compound, space group, case, theory, remark, maximum zone-center phonon frequency (no LO-TO splitting) [cm-1], lab value
Sr2CdBi2, Cmc21, on the lattice of Sr2CdSb2, PET-MAD-S 1.6 (machine-learned potential), without LO-TO splitting, 162, -
CrB-type nickel monoboride, -, "[100], [010] shear strain component = +4.5%", MACE-MPA-0 (machine-learned potential), without LO-TO splitting, 695, -
Ti2RhPtZn2, "P-6m2, hexagonal", -, PET-OMat-S (machine-learned potential), without LO-TO splitting, 274, -
In4As2NP, "Cm, monoclinic", [001] axis strained uniaxially by +3%, r²SCAN, without LO-TO splitting, 446, -
PtCu3Ag2, P-3m1, -, GGA-PBEsol, without LO-TO splitting, 231, -
LuInOSe2, "P4/nmm, tetragonal", -, GGA-PBEsol, without LO-TO splitting, 509, -
BeCd3S4, "P-43m, cubic", biaxially strained by -0.5% in the (001) plane, BLYP+D3(BJ), without LO-TO splitting, 487, -
stannite-type Cu2HgGeS4, -, "+1% biaxial strain parallel to (110), zero out-of-plane strain", PET-OMAD-S (machine-learned potential), without LO-TO splitting, 351, -
Mg2SeTe, "P3m1, trigonal", P = 6 GPa, PET-OMAD-S (machine-learned potential), without LO-TO splitting, 334, -
CaCu4P2, "R-3m, rhombohedral", lattice fixed to that of CaCu4As2, MACE-MPA-0 (machine-learned potential), without LO-TO splitting, 252, -
NaBC, P63/mmc, "+3% biaxial strain in the (0001) plane, other dimensions held", LDA, without LO-TO splitting, 961, -
Cs4Au2PSb, "Amm2, orthorhombic", -, GGA-PBEsol, without LO-TO splitting, 307, -
PdAu2Sn4, "R-3m, rhombohedral", "+3% strain along [0001], no Poisson relaxation", PET-MAD-S 1.6 (machine-learned potential), without LO-TO splitting, 156, -
Ag3BiS4, "I-42m, tetragonal", -, r²SCAN, without LO-TO splitting, 260, -
Hg2Cd3S2Te3, "R3m, rhombohedral", -, Stillinger-Weber (force field), without LO-TO splitting, 339, -
tungsten hexachloride (WCl6), "R-3, rhombohedral", P = 4 GPa, HSE06+D3, without LO-TO splitting, 438, "WCl6 (R-3) at ambient pressure: highest zone-centre phonon = 409 cm⁻¹ (powder, 295 K, FT-Raman)"